Simulation summary

We ran LDA on trigonal Sn<sub>2</sub>HfO<sub>6</sub> (P-3m1) (remark: doubtful: it includes the strain energy of another functional's geometry) and found that its formation energy from the elements is -2.52 eV/atom.
When trigonal Pd<sub>2</sub>Te<sub>2</sub>SeS (P3m1) (ordered P3m1 structure with 12% unlike-atom pairs) is calculated with LDA, the formation energy from the elements is -0.36 eV/atom.
When hexagonal vanadium carbide (VC) (P-6m2) is calculated with PBE (remark: doubtful), the formation energy from the elements is -0.16 eV/atom. Measurements on VC (NaCl type, Fm-3m) find a formation enthalpy of -101.7 kJ/mol (298 K).
We ran LDA on tetragonal ZnCdMg<sub>2</sub>O<sub>4</sub> (P4/mmm) (remark: doubtful: it includes the strain energy of another functional's geometry) and found that its formation energy from the elements is -2.12 eV/atom.
We ran r²SCAN+rVV10 on rhombohedral TaTiCN (R3m) (remark: doubtful: it includes the strain energy of another functional's geometry) and found that its formation energy from the elements is -1.30 eV/atom.
We ran revTPSS on marcasite-type iron diselenide (remark: doubtful: it includes the strain energy of another functional's geometry) and found that its formation energy from the elements is -0.38 eV/atom. Experiment gives FeSe2 (Pnnm) a formation enthalpy of -108.7 kJ/mol (powder, 298.15 K, assessed thermochemical data).
We ran MACE-MPA-0 (machine-learned potential) on HfCoSi4 (Amm2) and found that its formation energy from the elements is -0.24 eV/atom.
We ran SevenNet-0 (machine-learned potential) on hexagonal ReSTe (P-6m2) (remark: doubtful: it includes the strain energy of another functional's geometry) and found that its formation energy from the elements is -0.02 eV/atom.
When trigonal ordered Hg<sub>0.5</sub>Zn<sub>0.5</sub>Se (P3m1) is calculated with PBEsol, the formation energy from the elements is -0.39 eV/atom.
We ran PBE on RuCoNiAl (F-43m) and found that its formation energy from the elements is -0.17 eV/atom.
When tetragonal SbGa<sub>2</sub>AlN<sub>4</sub> (P-42m) is calculated with PET-OMat-S (machine-learned potential), the formation energy from the elements is -0.20 eV/atom.
When Ca2HfCrO6 (Pm) is calculated with PBE+U, the formation energy from the elements is -3.14 eV/atom.
When rhombohedral ordered W<sub>0.5</sub>Mo<sub>0.5</sub> (R-3m) is calculated with PBEsol, the formation energy from the elements is 0.40 eV/atom.
We ran PET-OMat-S (machine-learned potential) on rhombohedral WZrN<sub>2</sub> (R-3m) and found that its formation energy from the elements is -0.86 eV/atom.
When orthorhombic NiCuSr<sub>4</sub>O<sub>6</sub> (Cmcm) is calculated with PBE+U, the formation energy from the elements is -2.37 eV/atom.
When rhombohedral AlY<sub>4</sub>N<sub>5</sub> (R-3m) is calculated with SevenNet-l3i5 (machine-learned potential), the formation energy from the elements is -1.49 eV/atom.